DFT results

beta-Ga2O3, -1.5% (010) biaxial strain / r2SCAN / cell volume per atom 10.3 Å^3/atom [measured: unstrained Ga2O3 (C2/m): volume = 10.44 Å³/atom (273 K, diffraction)]
HfMg2O4 (Pbam) / r2SCAN / cell volume per atom 11.3 Å^3/atom
2H-YCuO2 (P63/mmc) / MACE-MPA-0 (machine-learned potential) / cell volume per atom 15.9 Å^3/atom
Ta2SiP (P4mm) / PBEsol / cell volume per atom 15.2 Å^3/atom
InB3N4 (Pm) / PBEsol / cell volume per atom 8.7 Å^3/atom
AlB2-type NbB2 (P6/mmm) / SCAN / cell volume per atom 9.3 Å^3/atom
Ta2NbRu (P4/mmm) / HSE06 / cell volume per atom 16.5 Å^3/atom
SnAg3F7 (Cm) / r2SCAN / cell volume per atom 14.2 Å^3/atom
RbO2Cl (Cmcm) / r2SCAN / cell volume per atom 20.0 Å^3/atom
MgS (F-43m) / HSE06 / cell volume per atom 22.7 Å^3/atom [measured: MgS (Fm-3m): volume = 17.61 Å³/atom (diffraction)]
CdAlLa2 (P4/mmm) / r2SCAN / cell volume per atom 29.0 Å^3/atom
Au2SiS3 (Cc) / HISS+SOC / cell volume per atom 23.0 Å^3/atom